Simulation summary

## L10 PtNi (P4/mmm, #123)
DFT (PBE) results
mean density of states in a window of roughly ±0.2 eV centred on E_F: 1.477 states/eV per atom
⟨v_F⟩: 3.224 10⁵ m/s
spin polarization near the Fermi level: -55.07 %
maximum spin magnetic moment on a single atom: 0.737 μ_B
expt.: Ni0.5Pt0.5 (alloy, Fm-3m): ordered moment = 0.28 μB (for Ni, magnetic diffuse neutron scattering)

## NaRbHI(110) surface (P4mm, #99), 6.1 Å film
DFT (PBE) results
electron affinity: 1.39 eV

## Cd₂SSe (P3m1, #156), substitutional indium impurity at the cadmium site (In_Cd) (next to 3 S and 1 Se), 1 in 18
DFT (PBEsol) results
cell length a: 4.232 Å
lattice constant c: 6.898 Å
doped-site bond distance d_avg, averaged over the 4 nearest neighbours: 2.581 Å
ΔV_atom/V_atom: 0.986 %

## In₄Sb₃P (P4̄3m, #215), substitutional zinc impurity at the indium site (Zn_In), 1 in 16
DFT (PBE) results
calculated HOMO-LUMO gap: 0.000 eV

## dimolybdenum carbide (Mo₂C) (Pbcn, #60), (010) surface, 9.0 Å film
DFT (PBEsol) results
E_vac − E_F: 4.24 eV
expt.: Mo2C (phase not stated): work function = 4.74 eV

## indium gallium phosphide InGaP₂ (P3m1, #156)
PBEsol+D3(BJ) results
calculated lowest direct bandgap: 0.647 eV
expt.: Ga0.5In0.5P (alloy, F-43m): band gap = 1.85 eV (direct)

## Zn₄Te₂SeS (P4̄2m, #111)
HSE06@PBE results
calculated band gap: 1.86 eV

## cubic perovskite rubidium magnesium fluoride (Pm3̄m, #221)
DFT (PBE) results
mean atomic volume: 14.0 Å3/atom

## Ga₂AlP₃O₁₂ (C2, #5)
DFT (PBE) results
E_f: -2.30 eV per atom

## MoWGeSi₃ (Amm2, #38)
DFT (PBE) results
cell length a: 4.602 Å
b-axis lattice constant: 4.601 Å
lattice constant c: 7.968 Å
crystal density: 8.597 g/cc
average nearest-neighbor distance: 2.621 Å
shortest interatomic distance: 2.595 Å

## Bi-Pd compound Bi₂Pd (I4/mmm, #139), substitutional antimony impurity at the bismuth site (Sb_Bi), under -1.2% of biaxial strain in the (001) plane, 1 in 18
PBE+D3(BJ) results
mean density of states in a window of roughly ±0.4 eV centred on E_F: 0.391 states/eV per atom

## α-NaFeO2-type HfSrN₂
PET-MAD-S 1.6 (machine-learned potential) results
E_f: -1.65 eV per atom

## niobium molybdenum sulfide NbMoS₄ (P6̄m2, #187), substitutional tungsten impurity at the niobium site (W_Nb), under +3% of biaxial strain in the (0001) plane, 1 in 4
revPBE results
mean density of states in a window of roughly ±0.4 eV centred on E_F: 0.303 states/eV per atom

## YSeH(112̄0) surface (P6̄m2, #187), 3.8 Å film
LAK results
IP: 5.99 eV

## indium aluminum nitride InAlN₂ (Pmc2₁, #26)
DFT (PBEsol) results
mean atomic volume: 12.8 Å3/atom

## lucabindiite (KAs₄O₆Cl), substitutional bismuth impurity at the arsenic site (Bi_As), 1 in 12
DFT (PBE) results
cell length a: 5.404 Å
lattice constant c: 9.402 Å
doped-site bond distance d_avg, averaged over the 3 nearest neighbours: 2.176 Å
ΔV_atom/V_atom: 4.513 %

## alpha-tin monoxide, neutral oxygen vacancy (V_O), 32-atom cell, Sn-rich
PET-OMAD-S (machine-learned potential) results
remark: doubtful: it includes the strain energy of another functional's geometry
E_form: 1.68 eV

## lithium niobium sulfide Li₃NbS₄ (P4̄3m, #215), substitutional arsenic impurity at the sulfur site (As_S), 25% As
r2SCAN meta-GGA results
net spin magnetisation per cell: 1 μ_B
maximum spin magnetic moment on a single atom: 0.328 μ_B

## cadmium mercury sulfide CdHg₅S₆ (Pm, #6), substitutional aluminum impurity at the mercury site (Al_Hg) (site 3 of 5), 20% Al
DFT (PBE) results
cell length a: 7.307 Å
b-axis lattice constant: 4.167 Å
lattice constant c: 10.34 Å
doped-site bond distance d_avg, averaged over the 4 nearest neighbours: 2.367 Å
ΔV_atom/V_atom: -1.883 %

## Ti6GaAl5 (C2/m), neutral Ga-on-Al antisite (site 1 of 3), 36-atom cell
r2SCAN meta-GGA results
mean density of states in a window of roughly ±0.4 eV centred on E_F: 0.753 states/eV per atom

## CoPd3Ge2Si2 (Pm)
DFT (PBE) results
E_f: -0.45 eV per atom

## niobium tungsten sulfide NbWS₄ (P6̄m2, #187), substitutional tantalum impurity at the niobium site (Ta_Nb), 1 in 4
r2SCAN+rVV10 results
remark: doubtful: it includes the strain energy of another functional's geometry
substitution energy: -0.13 eV

## palladium nickel silicide PdNiSi₂ (Pmn2₁, #31)
r2SCAN meta-GGA results
E_f: -0.44 eV per atom

## lanthanum antimonide La₂Sb (I4/mmm, #139), (100) surface, 7.0 Å film
DFT (PBEsol) results
remark: doubtful: it includes the strain energy of another functional's geometry
γ_surf: 1.03 J/m2

## RuTiTaHfO₈ (P1̄, #2)
DFT (PBEsol) results
mean atomic volume: 11.3 Å3/atom

## indium cobalt oxide InCoO₃ (P6₃/mmc, #194), substitutional magnesium impurity at the cobalt site (Mg_Co), 1 in 6
DFT (PBE) results
cell length a: 3.340 Å
lattice constant c: 12.01 Å
doped-site bond distance d_avg, averaged over the 5 nearest neighbours: 2.057 Å
ΔV_atom/V_atom: 1.417 %

## hafnium zirconium nitride HfZr₄N₅ (R3̄m, #166)
DFT-LDA results
remark: doubtful: it includes the strain energy of another functional's geometry
E_f: -2.40 eV per atom

## Ni-Fe compound NiFe (P4/mmm, #123), (110) surface, 3.4 Å film
SevenNet-l3i5 (machine-learned potential) results
γ_surf: 1.57 J/m2

## scandium indium aluminum nitride Sc₃InAl₂N₆ (P3m1, #156), neutral scandium vacancy (V_Sc) (site 3 of 3), 48-atom cell
DFT (PBE) results
remark: doubtful: the moment doesn't fit the electron count, so bands are partly filled on this k-mesh
net spin magnetisation per cell: 1.185 μ_B
maximum spin magnetic moment on a single atom: 0.216 μ_B

## chalcopyrite copper gallium diselenide (I4̄2d, #122), substitutional indium impurity at the gallium site (In_Ga), 1 in 8
r2SCAN meta-GGA results
remark: doubtful: it includes the strain energy of another functional's geometry
substitution energy: 0.16 eV

## Co3PdSi4 (R3), Ru substituting for Co, 1 in 12
DFT (PBEsol) results
mean density of states in a window of roughly ±0.4 eV centred on E_F: 0.321 states/eV per atom

## InAgRb₂Cl₆ double perovskite
DFT (PBE) results
E_f: -1.38 eV per atom